Pt5InAs (P4/mmm): calculated and measured properties

Lattice constant c. Calculations give 7.101 Å with r2SCAN and 7.155 Å with PBE. In the lab it is 7.055 Å (tetragonal).

Lattice constant a. Calculations give 4.022 Å with r2SCAN and 4.059 Å with PBE. Measurements give 3.997 Å (tetragonal) and 3.998 Å (powder XRD).